Calculations on ordered IrGe<sub>0.25</sub>Si<sub>0.75</sub> (Pm, #6) with PET-OMat-S (machine-learned potential) yield a lowest optical phonon at the zone centre (negative if imaginary) of 83.79 cm⁻¹.

Calculations on Hf<sub>4</sub>CN<sub>3</sub> (I4/mmm, #139) (external pressure of 16 GPa) with r²SCAN yield a lattice constant a of 4.462 Å, a lattice constant c of 8.950 Å, a density of 14.31 g/cm³, a mean distance to the nearest neighbour of 2.219 Å, a shortest distance from Hf to its first shell of neighbours of 2.199 Å and a longest distance from Hf to its first shell of neighbours of 2.276 Å.

Experiment gives CuBr (F-43m) a band gap of 3.08 eV (cubic (Td), single crystal, direct). With PBE0, we obtain for gamma-CuBr (F-43m, #216) a calculated band gap of 2.39 eV.

Calculations on antiperovskite Ca3BiN (Pm-3m) (on the lattice of Ca3AuN) with LDA yield a calculated band gap of 0.23 eV.

Calculations on PbGeCS (P3m1, #156) with r2SCAN+D3(BJ) yield a calculated band gap of 0.00 eV.

In experiments on In3PAs2 (alloy, F-43m), the band gap is 0.7 eV (0 K, transmission edge and photoluminescence). Calculations on In<sub>3</sub>PAs<sub>2</sub> (I-4m2, #119) with LDA yield a calculated band gap of 0.00 eV.

With GGA-PBE, we obtain for ordered Ge<sub>0.625</sub>Si<sub>0.375</sub> (P3m1, #156) ((0001) in-plane biaxial strain of +3%, no out-of-plane cell relaxation) a mean in-plane stress, positive in tension of 4.712 GPa.

Calculations on SnGe (P3m1) (+2% biaxial strain in the (0001) plane, other dimensions held) with PET-OMAD-S (machine-learned potential) yield an energy relative to the unstrained cell of 7.608 meV/atom and a mean in-plane stress, positive in tension of 2.048 GPa.

Calculations on HfNbN<sub>2</sub> (P-6m2, #187) with GGA-PBE yield a density of states within about 0.2 eV of the Fermi level of 0.348 states/eV per atom and a mean Fermi velocity of 4.543 10⁵ m/s.

With HSE06@PBE, we obtain for In2GaAlP4 (P-4m2) (-1% biaxial strain in the (001) plane) a calculated smallest direct gap of 2.099 eV.

Calculations on Co4SiGe (P-6m2) with GGA-PBE yield a lattice constant a of 3.944 Å, a lattice constant c of 4.953 Å, a density of 8.374 g/cm³ and a mean distance to the nearest neighbour of 2.327 Å.

As measured, Ag (Fm-3m) has a bulk modulus of 100 GPa (fcc, commercial purity). With revPBE+D3(BJ), we obtain for Ag a bulk modulus of 118 GPa.

With GGA-PBEsol, we obtain for Al2PAs (R3m) (-2.4% biaxial strain in the (0001) plane) a static dielectric constant of 10.8.

Calculations on a 2D form of CrSe<sub>2</sub> (uniaxially strained in-plane by +2%, normal to a shortest lattice vector) with LDA (VWN) yield a magnetic moment of 0.71 μB per atom.

Calculations on Si2CGe (R3m) (+1% uniaxial strain along [0001], other dimensions held) with GGA-PBE yield a density of states within about 0.2 eV of the Fermi level of 0.227 states/eV per atom.

Calculations on InCu3O2 (R-3m) (+0.8% biaxial strain in the (0001) plane) with GGA-PBEsol yield a lattice constant a of 5.786 Å, a lattice constant c of 9.641 Å, a density of 6.013 g/cm³, a mean distance to the nearest neighbour of 1.939 Å, a shortest distance from In to its first shell of neighbours of 2.452 Å and a longest distance from In to its first shell of neighbours of 2.452 Å.